Rb2TiSi3O9 (P63/m): calculated and measured properties

Volume
- calculated, hybrid DFT (HSE06): 13.85 Å³/atom
- calculated, DFT (r2SCAN): 13.75 Å³/atom
- measured: 13.65 Å³/atom (diffraction)